{"compound": "RbGeBr2I", "space_group": "P4/mmm, tetragonal", "system": "at 4 GPa", "method": "PBE", "average volume per atom [Å3/atom]": 32.1}
{"compound": "SnTaBa2O6", "space_group": "P4/mmm, tetragonal", "system": "+3% biaxial strain in the (001) plane", "method": "SevenNet-0 (machine-learned potential)", "average volume per atom [Å3/atom]": 15.3}
{"compound": "TaSnS2", "space_group": "P63/mmc", "system": "-1% biaxial strain in the (0001) plane", "method": "PET-MAD-S 1.6 (machine-learned potential)", "average volume per atom [Å3/atom]": 20.7, "experiment": "unstrained TaSnS2 (P63/mmc): volume 20.49 Å³/atom (diffraction)"}
{"compound": "Cd6S2SeTe3", "space_group": "Cm, monoclinic", "method": "PBEsol", "average volume per atom [Å3/atom]": 29.9}
{"compound": "HfCo2Cu", "space_group": "P3m1", "method": "MACE-MPA-0 (machine-learned potential)", "average volume per atom [Å3/atom]": 13.9}
{"compound": "TiWSiGe", "space_group": "Pmm2", "method": "PET-OMAD-S (machine-learned potential)", "average volume per atom [Å3/atom]": 14.8}
{"compound": "Ta2LaNaO6", "space_group": "P4/mmm, tetragonal", "system": "+1% biaxial strain in the (110) plane", "method": "PET-OMAD-S (machine-learned potential)", "average volume per atom [Å3/atom]": 12.8}
{"compound": "lead(II) zirconate", "space_group": "P4mm, tetragonal", "system": "-0.75% biaxial strain in the (001) plane", "method": "LDA", "average volume per atom [Å3/atom]": 14.0, "experiment": "unstrained PbZrO3 (Pbam): volume 14.27 Å³/atom (100 K, diffraction)"}
{"compound": "ScYN2", "space_group": "P4/mmm, tetragonal", "system": "+0.8% uniaxial strain along [110]", "method": "PET-MAD-S 1.6 (machine-learned potential)", "average volume per atom [Å3/atom]": 13.2}
{"compound": "MnTiO3", "space_group": "R3c", "method": "rigid-ion Morse (force field)", "average volume per atom [Å3/atom]": 10.8, "experiment": "MnTiO3 (R-3): volume 10.89 Å³/atom (diffraction)"}
{"compound": "V3GeN", "space_group": "Cmcm, orthorhombic", "system": "at 7.5 GPa", "method": "PBEsol", "average volume per atom [Å3/atom]": 11.2}
{"compound": "Ni2LaDyC4", "space_group": "Amm2, orthorhombic", "system": "+1.2% biaxial strain in the (001) plane", "method": "SevenNet-l3i5 (machine-learned potential)", "average volume per atom [Å3/atom]": 13.2}
{"compound": "lanthanum orthotantalate", "space_group": "P-4m2, tetragonal", "method": "MACE-MPA-0 (machine-learned potential)", "average volume per atom [Å3/atom]": 12.6, "experiment": "LaTaO4 (Cmc21): volume 13.70 Å³/atom (diffraction)"}
{"compound": "Sn2CoFe", "space_group": "P6/mmm, hexagonal", "method": "MACE-MPA-0 (machine-learned potential)", "average volume per atom [Å3/atom]": 17.4}
{"compound": "YMgKH6", "space_group": "P3m1, trigonal", "method": "MACE-MPA-0 (machine-learned potential)", "average volume per atom [Å3/atom]": 10.9}
{"compound": "Fe4Ta5P4", "space_group": "I4/m, tetragonal", "method": "PBE", "average volume per atom [Å3/atom]": 13.2}